DFT results

formula & space group & system & experiment & method & remark & result \\
\hline
bismuth copper oxytelluride (BiCuOTe) & No. 129 & - & - & r²SCAN & - & shear modulus G 22 GPa; Young's modulus (Y) 60 GPa \\
CdBe26Se27 & F-43m & no spin & - & r²SCAN & - & ΔH$_{f}$ -0.92 eV per atom \\
gold aluminum tungsten oxide AuAl$_{7}$W$_{12}$O$_{48}$ & No. 1 & - & - & HSE06 & - & calculated energy band gap 2.13 eV \\
Fe-Co-Al compound FeCo$_{2}$Al$_{4}$ & No. 139 & (101) slab & - & r²SCAN & on the FeCoAl2 side of (101), nearest to Co & r²SCAN barrier height E$_{b}$ for dissociative chemisorption of gaseous H$_{2}$ 0.041 eV; transition-state energy E$_{TS}$ for dissociative adsorption of H$_{2}$ (r²SCAN) 0.04 eV \\
Br24 Cs16 Hg7 I8 Sn1 & No. 8 & - & - & HSEsol & - & calculated E$_{g}$^dir 2.77 eV; calculated fundamental gap including spin–orbit effects 2.66 eV; density ρ 4.55 g/cc; energy above the lowest-energy combination of other phases 12 meV atom⁻¹ \\
KCuO2 & Cmcm & - & volume 17.33 Å³/atom (diffraction) & r²SCAN & - & average volume per atom 17.3 A^3/atom \\
C54 TiSi2 & Fddd & - & shear modulus 115 GPa, Young's modulus 264 GPa (293 K) & r²SCAN & - & shear modulus G 123 GPa; Young's modulus (Y) 290 GPa \\
lithium tungsten oxide Li$_{4}$WO$_{5}$ & No. 79 & (110) slab & - & r²SCAN & - & valence band maximum below the vacuum level 5.87 eV \\
RaSr3Ca4Co4(PO4)8 & P1 & - & - & r²SCAN+U & - & calculated energy band gap 3.48 eV \\
praseodymium manganese silicide PrMnSi & No. 129 & - & PrMnSi (Pmmn): ordered moment 2.86 μB (for Mn, 2 K, neutron powder diffraction) & r²SCAN & 4f moments left out & maximum magnetic moment on an individual atom 3.74 μB; net magnetization 0.12 T; absolute DOS spin polarization at E$_{F}$ 13 %; energy gain of the FM state over the most stable alternative spin configuration -143 meV per magnetic atom \\
copper indium gallium sulfide Cu$_{2}$InGaS$_{4}$ & No. 121 & - & - & r²SCAN & - & clamped-ion permittivity ε$_{∞}$ computed with the r2SCAN functional 7.91 \\
NiAs-type cobalt monoarsenide & - & - & - & r²SCAN+rVV10 & the magnetic order is undecided & magnetization M 0.00 μ_B/atom \\
Ca1 Mg1 O6 Sr1 Te1 & No. 7 & - & - & r²SCAN & - & shear modulus G 79 GPa; Young's modulus (Y) 199 GPa \\
rubidium copper selenide Rb$_{3}$CuSe$_{2}$ & No. 167 & (11$\bar{2}$0) slab & - & r²SCAN+rVV10 & - & specific surface energy 0.27 J/m^2 \\
C1 N2 Zr8 & No. 12 & - & - & r²SCAN & - & density ρ 6.45 g/cc; energy above the lowest-energy combination of other phases 80 meV atom⁻¹; cohesive energy per atom 6.57 eV per atom; total density of states (TDOS) at E$_{F}$ 0.43 per eV per atom \\
Zr-Co-Cu compound Zr$_{3}$Co$_{8}$Cu & No. 160 & - & - & r²SCAN & - & incompressibility 164 GPa \\